Calculated properties

Crystal  Space group  System  lab value  Functional  Remark  Result
Al3 As2 P1  Imm2, #44  under 6 GPa pressure  -  B3LYP  -  computed bandgap 2.84 eV
Co1 Fe1 Mn2  P4mm, #99  -  -  MEAM (force field)  -  average volume per atom 11.8 Å³/atom
Cd1 Cu5 O6  Cm, #8  -  -  PBE  -  net magnetization 0.00 μB/atom
cristobalite-like BPO$_{4}$  -  -1.5% axial strain along [110] at fixed cross-section  -  PBE  doubtful  harmonic mean of the directional hole effective masses 3.823 m_0
O5 Ta2  Pmm2, #25  -  O5 Ta2 (Amm2): band gap 4.0 eV (powder, diffuse reflectance)  HSE06@PBE  -  computed smallest valence-to-conduction band gap at the same k-point 4.452 eV
B7 P8 Sc1  Pmm2, #25  -  -  LDA  doubtful: it includes the strain energy of another functional's geometry  formation energy 0.13 eV per atom
La1 O3 Sc1  R-3c, #167  keeping the LaAlO$_{3}$ lattice  -  PBEsol  without LO-TO splitting  highest optical phonon frequency at Γ 921 cm^-1
Cd6 S1 Se1 Te4  C222, #21  -  -  PET-MAD-S 1.6+D3(BJ) (machine-learned potential)  -  G$_{Hill}$ 13.10 GPa; VRH Young's modulus 35.75 GPa; VRH Poisson's ratio 0.365; longitudinal acoustic velocity (polycrystalline average) 3.300 km/s; aggregate shear-wave velocity V$_{S}$ 1.523 km/s; Debye temperature from elastic wave velocities 161.3 K
TaW2N3  R32  -  -  rSCAN  -  mean density of states in a window of roughly ±0.2 eV centred on E$_{F}$ 0.445 states/eV per atom
Al1 O8 V1 Zn4  P2/m, #10  +2.4% uniaxial deformation along [001]  -  MACE-MPA-0 (machine-learned potential)  -  average volume per atom 10.8 Å³/atom
NaLiNbS2  P3m1  -  -  PBEsol  doubtful: it includes the strain energy of another functional's geometry  formation energy -0.94 eV per atom
Ba1 Ca1 O6 Zr2  P4/mmm, #123  -  -  PBEsol  -  average volume per atom 14.2 Å³/atom
wurtzite GaP  P6$_{3}$mc, #186  -  GaP (F-43m): volume 20.24 Å³/atom (diffraction)  PBEsol  -  average volume per atom 20.1 Å³/atom
Mo1 N2 Ti1  P6$_{3}$/mmc, #194  under 12 GPa pressure  -  PBEsol  without LO-TO splitting  highest optical phonon frequency at Γ 662 cm^-1
4H-SiC  P63mc  started as P63mc (form 1)  static permittivity 10.2 (4H)  PBE  -  static dielectric constant 10.5
GeS2  -  sheet  -  HSE06@PBE  -  electron affinity (EA) 3.71 eV
Ni1 S2 Zn1  C2/m, #12  -  -  PET-OMat-S (machine-learned potential)  -  G$_{Hill}$ 25.33 GPa; VRH Young's modulus 66.26 GPa; VRH Poisson's ratio 0.308; longitudinal acoustic velocity (polycrystalline average) 4.422 km/s; aggregate shear-wave velocity V$_{S}$ 2.329 km/s; Debye temperature from elastic wave velocities 303.1 K
Ru6 Ta5 Ti1  P2/m, #10  under 3 GPa pressure  -  PBE  -  average volume per atom 15.6 Å³/atom
rutile-type VF$_{2}$  -  under biaxial strain of +1% in the (001) plane  -  PBE+U  -  computed bandgap 1.97 eV
Al1 Bi1 O6 Sc2  R3, #146  -  -  MACE-MPA-0 (machine-learned potential)  -  formation energy -2.86 eV per atom
Al1 As1 In1 P1  Pmm2, #25  -  -  PBEsol  -  m$_{e}$* 0.09 m_0
NaCl-type SnS  -  -  volume 24.39 Å³/atom (diffraction)  r2SCAN  -  average volume per atom 24.5 Å³/atom
wurtzite SiGe  -  -  -  PET-MAD-S 1.6 (machine-learned potential)  -  incompressibility 80 GPa
Mo1 S1 Se1 Ti1  P3m1, #156  +1.5% axial strain along [11-20] at fixed cross-section  -  PET-OMAD-S (machine-learned potential)  -  total energy per atom referenced to zero strain 2.386 meV/atom; uniaxial stress σ (positive in tension) 3.377 GPa
S1 Se1 Sn4 Te2  C2/m, #12  -  -  PET-OMAD-S (machine-learned potential)  -  lowest Γ-point phonon frequency excluding acoustic modes (imaginary reported as negative) 23.58 cm^-1
RuCu3Al8  C2  -  -  PBEsol  -  average volume per atom 14.7 Å³/atom
Hg1 S2 Zn1  P3m1, #156  -  -  PBE  -  formation energy -0.48 eV per atom
wurtzite ZnSe  P63mc  -  ZnSe (F-43m): formation enthalpy -163 kJ/mol (298 K)  LDA  -  formation energy -0.68 eV per atom
Sr2HfSnO6  I4/m  -1% uniaxial strain along [110]  -  PBE  doubtful  harmonic mean of the directional hole effective masses 2.156 m_0
ScInN2  Cmmm  -  -  PBEsol  -  formation energy -0.91 eV per atom
Cd1 Cl2  -  nanosheet, biaxial strain ε$_{∥}$ = +1%  -  HSE06  -  computed smallest valence-to-conduction band gap at the same k-point 5.500 eV
Ga2 O2 Se1  I4/mmm, #139  -  -  MACE-MPA-0 (machine-learned potential)  -  average volume per atom 13.9 Å³/atom